Computed values

- Cd₂MgSSe₂ [Cmc2₁]: HSE06 calculated band gap Eg 2.46 eV
- chalcopyrite As₂SiZn [I-42d]: HSE06 calculated band gap Eg 1.75 eV; vs observed: band gap 1.74 eV (chalcopyrite, 300 K)
- Cd₃SSe₂ [Cc]: G0W0 with spin-orbit coupling calculated band gap Eg 1.81 eV
- CoGa2S4 [I-4]: HSE06 calculated band gap Eg 3.05 eV
- Cu₂HfSe₃ [C2/m]: HSE06 calculated band gap Eg 1.27 eV
- LaN₃W [R3c]: DD-RSH-CAM with spin-orbit coupling calculated band gap Eg 1.74 eV; vs observed: band gap 1.2 eV (powder)
- Sc2TiO5 [Cmc21]: an optimally tuned hybrid calculated band gap Eg 5.61 eV
- LuOPZn [R-3m]: HSE06 calculated band gap Eg 1.80 eV
- Al₂Mg₂N₄Sr [Cm]: r2SCANh calculated band gap Eg 3.80 eV
- Cl₈MnNa₆ [Fm-3m]: r2SCAN calculated band gap Eg 3.78 eV
- N₆Sr₅Ti₂ [C2/c]: HSE06+D3 calculated band gap Eg 2.83 eV
- ordered Mg₀.₅Cd₀.₅GeP₂ [I-4]: HSE06 calculated band gap Eg 2.14 eV
- In3GaO6 [R-3]: DD-RSH-CAM with spin-orbit coupling calculated band gap Eg 4.08 eV
- As₂Li₂Ti [P-3m1]: r2SCAN+rVV10 calculated band gap Eg 0.00 eV
- ordered MoTe₀.₅Se₁.₅ [Pbcm]: HSE06 calculated band gap Eg 1.32 eV; vs observed: MoTe0.5Se1.5 (alloy, P63/mmc): optical gap 1.42 eV (1 layer, photoluminescence peak)
- cubic BaO₃Zr [Pm-3m]: HSE06 calculated band gap Eg 4.71 eV; vs observed: band gap 4.97 eV (powder, 295 K, diffuse reflectance)
- Y3Rh3Ga8 [Immm]: r2SCAN calculated band gap Eg 0.00 eV
- Cd2Si2AsP3 [C2]: G0W0 with spin-orbit coupling calculated band gap Eg 2.02 eV
- Y7In3N2 [Cmmm]: HSE06 calculated band gap Eg 0.00 eV
- skutterudite Ir₂Sn₃Te₃: r2SCAN+rVV10 calculated band gap Eg 0.79 eV
- Ga2GeO5 [P-1]: HSE06 calculated band gap Eg 4.67 eV
- As₄S₂Se [R-3m]: r2SCAN+rVV10 calculated band gap Eg 0.00 eV
- GeV₅ [Cmmm]: r2SCAN calculated band gap Eg 0.00 eV
- AlMo₂O₆ [P4₂/mnm]: HSE06 calculated band gap Eg 0.94 eV
- Al2Ti7O15 [C2/m]: r2SCAN calculated band gap Eg 0.00 eV
- GdI₄ [C2/m]: HSE06 calculated band gap Eg 2.67 eV
- Sr2GdRuO6 [P21/c]: r2SCAN calculated band gap Eg 1.08 eV
- La₃N₆Ta₂ [I4/mmm]: optB86b-vdW calculated band gap Eg 0.00 eV
- InNa₅O₄ [Pmmn]: HSE06 calculated band gap Eg 3.30 eV
- chalcopyrite As₂GeZn [I-42d]: HSE06 calculated band gap Eg 1.12 eV; vs observed: band gap 1.15 eV (chalcopyrite, 300 K)
- Ge₂InLiSe₆ [Cc]: HSEsol calculated band gap Eg 2.28 eV
- CaO₆PtTe [P312]: HSE06 calculated band gap Eg 4.09 eV